Compound & Space group & System & Theory & Remark & Highest zone-center phonon frequency [cm⁻¹] & lab value \\
\hline
ordered LiAl$_{0.5}$Ga$_{0.5}$Se$_{2}$ & I-4 & - & DFT (r2SCAN) & without LO-TO splitting & 360 & - \\
AgScTe2 & P-4m2 & - & DFT-PBEsol & without LO-TO splitting & 232 & - \\
Na$_{2}$MoBr$_{6}$ & R-3 & -3% uniaxial strain along [11-20] & r2SCAN+rVV10 & without LO-TO splitting & 228 & - \\
ordered Ba$_{0.5}$Sr$_{0.5}$Zn$_{2}$ & Immm & - & PET-OMat-S (machine-learned potential) & without LO-TO splitting & 139 & - \\
Ge3Sn3Se2Te4 & C2/m & - & DFT-PBEsol & without LO-TO splitting & 150 & - \\
low quartz (silicon(IV) oxide) & - & at 4.5 GPa & DFT-PBEsol & without LO-TO splitting & 1125 & SiO2 (P3221) at ambient pressure: highest zone-centre phonon 1157 cm⁻¹ (1.5 K, infrared reflectivity fit) \\
MgSiO3 & P21/m & - & r2SCAN+D3(BJ) & without LO-TO splitting & 1048 & MgSiO3 (R-3): highest zone-centre phonon 802 cm⁻¹ (powder, 293 K, Raman spectroscopy) \\
NiAs-type scandium monotelluride & P6$_{3}$/mmc & - & DFT (LDA) & without LO-TO splitting & 236 & - \\
ordered Ga$_{0.5}$Al$_{0.5}$P$_{0.75}$Sb$_{0.25}$ & R3m & +2.25% shear strain between [0001] and [1-100] & MACE-MPA-0 (machine-learned potential) & without LO-TO splitting & 435 & - \\
TiCoPtAl & I-4m2 & - & DFT (r2SCAN) & without LO-TO splitting & 365 & - \\
Ti2Ag & I4/mmm & -1% uniaxial strain along [100] & MACE-MPA-0 (machine-learned potential) & without LO-TO splitting & 283 & - \\
Ga4Sb3P & P-43m & - & CHGNet 0.3.0 (machine-learned potential) & without LO-TO splitting & 211 & - \\
MgLa2Y & I-4m2 & - & DFT (r2SCAN) & without LO-TO splitting & 188 & - \\
LaPd$_{3}$Si & P4mm & - & MACE-MPA-0 (machine-learned potential) & without LO-TO splitting & 346 & - \\
Y$_{3}$LuCo$_{4}$ & Cm & at 5 GPa & DFT-PBEsol & without LO-TO splitting & 273 & - \\
Ca2YS3 & P-3m1 & +3% uniaxial strain along [0001] & DFT (r2SCAN) & without LO-TO splitting & 302 & - \\
Ca$_{2}$Zn$_{3}$Al & Cm & - & DFT-PBEsol & without LO-TO splitting & 275 & - \\
PbGe$_{2}$F$_{6}$ & C2/m & - & DFT (LDA) & without LO-TO splitting & 508 & - \\
K2SrCd2S4 & C2/m & on the lattice of K2SrZn2S4 & hybrid DFT (HSE06) & without LO-TO splitting & 322 & - \\
Ag$_{5}$Al & P4/mmm & at 6 GPa & EAM (force field) & without LO-TO splitting & 279 & - \\
Mg$_{2}$TiSe$_{4}$ & Fd-3m & at 1.5 GPa & PET-OMAD-S (machine-learned potential) & without LO-TO splitting & 334 & - \\
MgIn2GeN4 & I-42m & - & SevenNet-l3i5 (machine-learned potential) & without LO-TO splitting & 649 & - \\
InGa3P3As & Amm2 & +0.5% uniaxial strain along [001] & GFN1-xTB (tight binding) & without LO-TO splitting & 336 & - \\
dipotassium ditelluride (KTe) & Pbam & - & DFT (r2SCAN) & without LO-TO splitting & 158 & - \\
HfSn$_{2}$O$_{6}$ & P-31m & +2.4% uniaxial strain along [0001] & DFT (LDA) & without LO-TO splitting & 716 & - \\
ordered CaAl$_{0.75}$Ga$_{0.25}$AsO & P1 & - & MACE-MPA-0 (machine-learned potential) & without LO-TO splitting & 607 & - \\
H$_{2}$CdO$_{2}$ & Cm & +3% biaxial strain in the (001) plane & DFT (r2SCAN) & without LO-TO splitting & 3757 & unstrained H2CdO2 (P-3m1): highest zone-centre phonon 3607 cm⁻¹ (powder, infrared absorption) \\
barium metatantalate (BaTa$_{2}$O$_{6}$) & P-31m & - & DFT (r2SCAN) & without LO-TO splitting & 774 & - \\
CaMg$_{2}$Zn$_{3}$ & P4/mmm & - & hybrid DFT (HSE06) & without LO-TO splitting & 223 & - \\
Nb$_{3}$Co$_{2}$Cu & P-3m1 & -2% uniaxial strain along [11-20] & DFT-PBEsol & without LO-TO splitting & 258 & - \\
ScCu4Zn & F-43m & - & DFT-PBEsol & without LO-TO splitting & 348 & - \\
Ti$_{2}$AlAg & P4/mmm & - & hybrid DFT (HSE06) & doubtful: a missing or small moment may come from starting with too little spin, or none; without LO-TO splitting & 307 & - \\